First-principles data

Experimentally, Pt (Fm-3m) has a volume of 15.09 Å³/atom (diffraction).
Q: What does PBEsol give for fcc platinum?
A: The volume is 15.0 Å³/atom.

Task: estimate the PBE0@PBE result for ordered In₀.₅GaAl₀.₅O₃ (Cm) (+0.5% (100) biaxial strain).
Answer: calculated smallest direct gap 4.530 eV

Q: What does LAK give for a 2D sheet of ordered PtZr₀.₅Ti₀.₅S₄ (remark: doubtful)?
A: The mean electron effective mass is 0.49 m_e.

Q: What does HSE06 give for YGaInN₃ (P3m1) (in the YScInN₃ lattice)?
A: The calculated band gap is 1.99 eV.

Q: What does PBEsol give for LiMnRhO₄ (Imma) (ε_[100] = -2%, uniaxial)?
A: The longest distance from Mn to its first shell of neighbours is 1.911 Å and the mean transverse strain is 0.533 %.

Q: What does PBE+D3(BJ) give for Au2H2PCl (Pm)?
A: The mean distance from the Au site to its first shell of neighbours is 2.114 Å.

Task: estimate the PBEsol result for ordered Pd₂Si₀.₅Ge₀.₅ (P-6m2).
Answer: density of states within about 0.2 eV of the Fermi level 0.481 states/eV per atom

Q: What does PET-OMAD-S (machine-learned potential) give for HfZr₂N₃ (P-6m2)?
A: The bulk modulus is 232 GPa.

Experimentally, Au3Zn (Cmce) has a volume of 16.26 Å³/atom (diffraction).
Q: What does PBE give for Au₃Zn (Pm-3m)?
A: The volume is 17.1 Å³/atom.

In the lab, Mg2SiO4 (forsterite, Pnma) shows a band gap of 8.7 eV (300 K, normal-incidence specular reflectance).
Task: estimate the PBE+U result for ringwoodite (dimagnesium silicate).
Answer: calculated band gap 4.52 eV

Q: What does PBE give for hcp nickel (remark: doubtful)?
A: The mean Fermi velocity is 2.191 10⁵ m/s.

Measurements on unstrained Pd3P2S8 (P-3m1) find a volume of 22.54 Å³/atom (diffraction).
Q: What does rev-vdW-DF2 give for palladium thiophosphate (P-3m1) (ε_[1-100] = -3%, uniaxial)?
A: The volume is 22.5 Å³/atom.

Q: What does LDA give for Sn₂CGe (R3m) (ε_[1-100] = +1%, uniaxial)?
A: The volume is 21.9 Å³/atom.

Experiment gives unstrained TiSi2 (Fddd) a volume of 14.14 Å³/atom (diffraction).
Task: estimate the PBE result for C54 titanium disilicide (+2% (001) biaxial strain).
Answer: volume 14.7 Å³/atom

Q: What does PBE give for a 2D sheet of gallium monosulfide?
A: The calculated band gap is 2.23 eV.

Q: What does r2SCAN give for Cu₂In₃Sn (Amm2)?
A: The longest distance from Sn to its first shell of neighbours is 3.320 Å.

Q: What does r2SCAN give for InBAsBi (R3m)?
A: The density of states within about 0.2 eV of the Fermi level is 0.037 states/eV per atom.

Task: estimate the PBE result for barium aluminum tantalate (Fm-3m).
Answer: mean electron effective mass 0.91 m_e

Task: estimate the LAK result for BiVSe₄ (P-6m2) (+1.5% (0001) biaxial strain).
Answer: net magnetic moment 0.18 μB/atom

Task: estimate the PET-MAD-S 1.6 (machine-learned potential) result for Ga₃NAsSb (P3m1).
Answer: lowest optical phonon at the zone centre (negative if imaginary) 33.64 cm⁻¹

Q: What does PET-OMat-S (machine-learned potential) give for ordered Sc₀.₂₅Al₀.₇₅N (Pm)?
A: The formation energy is -1.46 eV/atom.

Q: What does GFN1-xTB (tight binding) give for SnSi3 (Fmm2) (+1% uniaxial strain along [001])?
A: The energy relative to the unstrained cell is 0.544 meV/atom and the uniaxial stress, positive in tension is 0.667 GPa.

Q: What does LDA give for a sheet of BiSbSe3 (-2% biaxial strain in its plane)?
A: The calculated smallest direct gap is 1.128 eV.

Q: What does revTPSS give for γ-titanium monoaluminide (P4/mmm) (ε_[100] = -2%, uniaxial)?
A: The density of states within about 0.2 eV of the Fermi level is 0.860 states/eV per atom, the mean Fermi velocity is 3.844 10⁵ m/s, the energy relative to the unstrained cell is 4.303 meV/atom and the uniaxial stress, positive in tension is -3.843 GPa.

Task: estimate the PET-OMat-S (machine-learned potential) result for ordered W₀.₅Mo₀.₅Co₃ (P4/mmm).
Answer: bulk modulus 247 GPa

In the lab, Nd2Hf2O7 (Fd-3m) shows a = 10.648 Å (pyrochlore) and a density of 8.38 g/cm³.
Task: estimate the PBE result for pyrochlore neodymium hafnium oxide.
Answer: lattice constant a 10.70 Å, density 8.214 g/cm³ and mean distance to the nearest neighbour 2.154 Å

In the lab, unstrained ScCo3B2 (P6/mmm) shows a = 4.864 Å (298 K).
Task: estimate the PBE result for ScCo₃B₂ (P6/mmm) (-1.5% (11-20) biaxial strain).
Answer: lattice constant a 4.857 Å, lattice constant c 2.912 Å, density 6.707 g/cm³, mean distance to the nearest neighbour 2.150 Å, shortest distance from Co to its first shell of neighbours 2.021 Å and longest distance from Co to its first shell of neighbours 2.031 Å

Q: What does PBE give for GaTiTaO₆ (P4₂nm) (7.5 GPa)?
A: The mean electron effective mass is 1.01 m_e.

Q: What does PET-MAD-S 1.6 (machine-learned potential) give for NBT (R3) (ε_[0001] = +1.6%, uniaxial)?
A: The volume is 11.9 Å³/atom.

Task: estimate the PET-OMAD-S (machine-learned potential) result for ZrNb7N8 (Pmmm).
Answer: volume 10.6 Å³/atom

Measurements on unstrained BaSnO3 (Pm-3m) find a longitudinal speed of sound of 6.373 km/s (polycrystal, 95% dense, ultrasonic pulse-echo). Measurements on unstrained BaSnO3 (cubic, Pm-3m) find a transverse speed of sound of 3814 m/s, or 3.814 km/s (ceramic, ultrasonic pulse-echo) and a Debye temperature of 522 K (ceramic, from elastic constants).
Task: estimate the PET-OMat-S (machine-learned potential) result for barium metastannate (Pm-3m) (in the BaFeO₃ lattice).
Answer: longitudinal speed of sound in a polycrystal 7.096 km/s, transverse speed of sound in a polycrystal 3.941 km/s and elastic Debye temperature 554.9 K

Q: What does PBE give for SnGe₃Si₈ (P3m1) (ε_[0001] = +1%, uniaxial)?
A: The energy relative to the unstrained cell is 1.029 meV/atom and the uniaxial stress, positive in tension is 1.518 GPa.